Computed values

With DFT (r2SCAN), we obtain for a MgZnO₂(120) slab in Pna2₁ an ionization energy of 5.73 eV.

With DFT (r2SCAN), we obtain for Ca3ScGe4 in Pmm2 (remark: the magnetic order is undecided) a net moment of 0.00 μB/atom.

Calculations on TiRuBeSn in F4̄3m with DFT (r2SCAN) yield an energy of formation of -0.24 eV/atom.

With DFT (r2SCAN), we obtain for Ti₂CN in R3̄m a shear modulus of 209 GPa and a Young's modulus of 502 GPa. In experiments on Ti2CN (alloy, Fm-3m), the Young's modulus is 430 GPa (sound velocity).

Calculations on Li2Be2S3 in R-3m with HSE06+D3 yield a theoretical band gap of 3.80 eV.

Calculations on PbGeTe2 in R3m with DFT (r2SCAN) yield an energy of formation of -0.23 eV/atom.

With Meep, on r2SCAN+rVV10 with the gap of G₀W₀@r2SCAN, we obtain for Li₃Pb₂Lu₃Te₈ in R3̄m (gap: G0W0, wavelength: 248, period: 100, width: 30, height: 150) a wire-grid extinction ratio at 248 nm of 40.0 dB and a wire-grid transmittance at 248 nm of 42 %.

Calculations on a NaPtRhO₄(110) slab in Imma with DFT (r2SCAN) yield an ionization energy of 5.09 eV.

With Boltzmann equation in the hybrid HSE06, we obtain for Tl₂VO₃ in Pnma (remark: without scattering by spins) a ratio of the best direction's lattice thermal conductivity to the worst's at 300 K by the Boltzmann equation in HSE06 of 2.96, a lattice thermal conductivity in its worst direction at 300 K by the Boltzmann equation in HSE06 of 0.38 W/(m K) and a mean lattice thermal conductivity in HSE06 at 300 K of 0.63 W/(m K).

With hybrid DFT (HSE06), we obtain for Ba₃CeSe₇ in Imm2 a theoretical least direct gap of 1.84 eV.

With DFT (r2SCAN), we obtain for a TiTaB₂(112) slab in Pmc2₁ a surface energy of 3.36 J/m2.

With DFT (r2SCAN), we obtain for AlHf₅N₈ in F4̄3m an energy of formation of -1.61 eV/atom.